Calculated properties

At the EAM (force field) level, Ni3CuAl4 [Cmmm, No. 65] shows a volume of 13.4 Å³ per atom. According to TPSS, the (11-20) surface of Zn2SSe [R3m] (3.9 Å film) has an electron affinity of 3.05 eV. According to optB86b-vdW, an atomically thin sheet of InAlTe2 has a calculated band gap of 1.45 eV. At the rev-vdW-DF2 level, the (10-10) surface plane of MoCrC2 [P-3m1, No. 164] (4.9 Å film) (remark: doubtful) shows a density of states within about 0.2 eV of the Fermi level of 0.884 states/eV per atom. According to GGA-PBE, Ga5P2As2Sb [R3m] has a lowest optical phonon at the zone centre (negative if imaginary) of 38.02 cm⁻¹. At the LDA level, Zr incorporated on the In sublattice (site 2 of 3) in GaIn3O6 [R3, No. 146] (1 in 12) (remark: doubtful: it includes the strain energy of another functional's geometry) shows a substitution energy of -4.25 eV. According to optB86b-vdW+U, an atomically thin sheet of SnCuO2 [P4mm, No. 99] (2 layers) has a work function of 5.48 eV. According to GGA-PBEsol, a neutral Si-on-Ge antisite (site 1 of 2) in GeSiO4 [Cc] (24-atom cell, from the pure elements) (remark: doubtful: it includes the strain energy of another functional's geometry) has a defect formation energy of -3.56 eV. According to GGA-PBEsol, Cu2ICl [P-4m2] has a highest zone-centre vibration of the computed cell of 212.4 cm⁻¹. According to GGA-PBE, the (010) surface of Nb2Se3 [P21/m] (6.9 Å film) has a surface energy of 0.73 J/m². Experiment gives Sr2MgWO6 (I4/m) an optical gap of 3.6 eV (at room temperature, from the onset of optical absorption). According to HSE06@PBE, double perovskite strontium magnesium tungstate [I4/m, No. 87] has a calculated smallest direct gap of 4.836 eV. At the rev-vdW-DF2 level, an atomically thin sheet of SnGeSe2 [Pmc2_1, No. 26] (2 layers) (remark: doubtful) shows an ionization potential of 4.22 eV. According to GGA-PBEsol, the (010) surface plane of Sb4SeTe5 [C2/m, No. 12] (8.5 Å film) has a mean distance to the nearest neighbour of 2.762 Å, a distance between the film's outermost nuclei of 8.192 Å and a shortest distance between two atoms of 2.658 Å. According to GGA-PBEsol, an atomically thin sheet of MoW2Se3Te3 (remark: doubtful) has an electron affinity of 3.98 eV. At the LDA level, the (100) surface plane of orthorhombic nickel germanide (7.9 Å film) shows a surface energy of 2.18 J/m². At the r²SCAN level, Al2Cl3F3 [Fmmm, No. 69] shows a volume of 17.2 Å³ per atom. According to GGA-PBE, the (010) surface plane of magnesium metavanadate [C2/m, No. 12] (6.9 Å film) has a calculated smallest direct gap of 2.880 eV. At the PBE+D3 level, the (10-11) surface plane of epsilon-indium sulphide (5.5 Å film) shows an ionization potential of 5.98 eV. At the GGA-PBEsol level, the (11-20) surface plane of CaBaS2 [R-3m, No. 166] (4.2 Å film) shows an electron affinity of 1.69 eV. At the HSE06@PBE level, the (010) surface plane of InGa2Al2As5 [Cm, No. 8] (4.1 Å film) shows an ionization potential of 5.76 eV. According to r²SCAN, the (0001) surface plane of D024 HfPd3 [P6_3/mmc, No. 194] (16.3 Å film) (remark: doubtful) has a density of states within about 0.2 eV of the Fermi level of 0.143 states/eV per atom. According to r²SCAN, Sn4S5Se3 [R3m, No. 160] (remark: doubtful) has a hole mass (harmonic mean over directions) of 0.726 m_e. According to r²SCAN, the (001) surface plane of TiAu2 [I4/mmm, No. 139] (4.2 Å film) has a density of states within about 0.2 eV of the Fermi level of 0.784 states/eV per atom, a spin polarisation near the Fermi level of 58.67 % and a largest spin moment on one atom of 1.172 μB. At the GGA-PBE level, ZrW2TiC4 [C2/m, No. 12] shows a shortest distance between two atoms of 2.126 Å. According to MACE-MPA-0+D3(BJ) (machine-learned potential), a neutral O-site vacancy (site 3 of 3) in K2NaNb3O9 [P3m1, No. 156] (30-atom cell, from the pure elements) has a defect formation energy of 4.62 eV. At the GGA-PBEsol level, an atomically thin sheet of hafnium diselenide shows an electron affinity of 5.03 eV. At the LDA level, P substituting for S (site 7 of 7) in Mo2Ta2S7Se [P3m1] (1 in 21) shows a density of states within about 0.4 eV of the Fermi level of 0.356 states/eV per atom. According to GGA-PBEsol, the (11-20) surface plane of CuGa2SiN4 [P-6m2, No. 187] (8.0 Å film) has a mean distance to the nearest neighbour of 1.830 Å, a distance between the film's outermost nuclei of 6.720 Å and a shortest distance between two atoms of 1.676 Å. According to PBE+D3(BJ), Pt2PBr [R3m, No. 160] has a volume of 19.7 Å³ per atom. At the r2SCAN+SOC level, Sn3PbSe4 [Pm-3m] shows a volume of 27.6 Å³ per atom. Measurements on bulk OsS2 (pyrite, Pa-3) find an optical gap of 2.0 eV (polycrystal). At the GGA-PBE level, the (100) surface of OsS2 [Pnnm] (18.0 Å film) shows a calculated band gap of 0.00 eV. At the GGA-PBEsol level, HfTiZr2Nb2N6 [Amm2, No. 38] shows an energy of formation of -1.67 eV per atom.